Task: estimate the DFT-PBEsol result for W$_3$Ta$_2$Ti in P4/mmm.
Answer: average volume per atom 16 Å3/atom

Task: estimate the r2SCAN+D3(BJ) result for YLuO$_3$ in P2$_1$/m.
Answer: ΔH$_f$ -3.7 eV atom⁻¹

Q: What does DFT (r2SCAN) give for InKS in P2$_1$/m?
A: The length of lattice vector a is 6.108 Å, the lattice constant b is 4.426 Å, the unit-cell parameter c is 7.398 Å, the theoretical density is 3.380 g/cc, the average nearest-neighbor distance is 2.825 Å and the ∠(a, c) of the conventional cell is 114.0 deg.

Q: What does hybrid DFT (HSE06) give for Fe5Li in P4/mmm?
A: The magnetic moment is 2.5 μB per atom.

Task: estimate the r2SCAN+rVV10 result for NiZrGe in P6$_3$mc.
Answer: density of states within about 0.2 eV of the Fermi energy 0.247 states/eV per atom

Task: estimate the DFT (r2SCAN) result for Cd$_2$MgTe$_3$ in Cmc2$_1$ (-0.75% uniaxial strain parallel to [001]).
Answer: static dielectric constant κ 9

Task: estimate the HISS+SOC result for CdSiN$_2$ in I$\bar{4}$2d (P = 20 GPa).
Answer: calculated bandgap energy 4.4 eV

Task: estimate the LDA (VWN) result for Al$_2$MnTi in P4/mmm.
Answer: magnetic moment 0.6 μB per atom

Experiment gives CdO (fcc, Fm-3m) a formation enthalpy of -258.2 kJ/mol, or -1.338 eV/atom (298 K).
Q: What does revTPSS give for CdO in F$\bar{4}$3m?
A: The ΔH$_f$ is -0.9 eV atom⁻¹.

Q: What does SevenNet-0 (machine-learned potential) give for Sr2Fe2MnCoSi4 in C222?
A: The bulk modulus is 58 GPa.

Task: estimate the PET-MAD-S 1.6 (machine-learned potential) result for Pb$_2$Cd$_2$STe$_3$ in P3m1.
Answer: average volume per atom 38 Å3/atom

As measured, CuGaSe2 (I-42d) has a volume of 21.76 Å³/atom (293 K, diffraction).
Q: What does DFT (r2SCAN) give for CuGaSe2 in P-4m2?
A: The average volume per atom is 22 Å3/atom.

Task: estimate the HSE06+D3(BJ) result for TiNBr in R-3m (-2% uniaxial strain along [11-20]).
Answer: calculated smallest direct gap 2.201 eV, elastic strain energy 3.113 meV atom⁻¹ and uniaxial stress (tension positive) -3.293 GPa

Task: estimate the DFT (r2SCAN) result for KGaSi in P63/mmc.
Answer: ΔH$_f$ -0.2 eV atom⁻¹

Task: estimate the DFT (r2SCAN) result for Al$_4$ZnPdY$_2$ in Amm2.
Answer: ΔH$_f$ -0.7 eV atom⁻¹

Task: estimate the DFT-PBEsol result for Co$_2$PdPt in Cmmm.
Answer: magnetic moment 1.1 μB per atom